Within DFT (r2SCAN), the (110) facet of tetragonal Rb₄HfTe₄ in I-42m (20.9 Å film) is found to have a computed bandgap energy of 2.59 eV. Within TASK, tetragonal ZrTiSi₂O₈ in I-4 is found to have a computed bandgap energy of 3.15 eV. A film with its surfaces parallel to the (10-10) planes of Hf₆Sb₂As (about 13 Å thick (on the ordered crystal's own axes), with Ti for the outermost Hf) was studied in DFT (PBEsol), where its computed bandgap energy equals 0.00 eV. Within hybrid DFT (HSE06), rhombohedral AgSb₃ in R-3m is found to have a computed bandgap energy of 0.00 eV. The (110) facet of tetragonal Ti₄Nb₄Rh in I4/mmm (13.6 Å film) was studied in SG4, where its computed bandgap energy equals 0.00 eV. Sn4Ge4Se7S5 in P1 was studied in hybrid DFT (HSE06) (remark: doubtful: the cells may differ in a second way, such as a distortion that only some of them made, so their differences needn't come from the stated change), where its computed bandgap energy equals 1.90 eV. Within HSE12s, a sheet of PtSnMoS6 in P312 (3 layers) is found to have a computed bandgap energy of 0.24 eV. Within HISS, a two-dimensional structure of monoclinic Nb₂Sn₃S₁₀ in C2/m (2 layers) (remark: doubtful: differences from other cells or methods may come from unequal k-meshes, smearings or other settings) is found to have a computed bandgap energy of 0.53 eV. orthorhombic In₂Al₃P₄As in Imm2 was studied in DD-RSH-CAM, where its computed bandgap energy equals 2.19 eV. monoclinic Mg₂Cd₂STe₃ in Cm was studied in DFT (r2SCAN), where its computed bandgap energy equals 1.74 eV. Within DFT (PBEsol), the (010) facet of orthorhombic BaCo₂Ga₅ in Immm (10.3 Å film) is found to have a computed bandgap energy of 0.00 eV. cubic titanium monoarsenide (TiAs) in P2₁3 was studied in r2SCAN+SOC, where its computed bandgap energy equals 0.00 eV. As measured, TiAs (P63/mmc) has a band gap of 0 eV (metallic, no gap).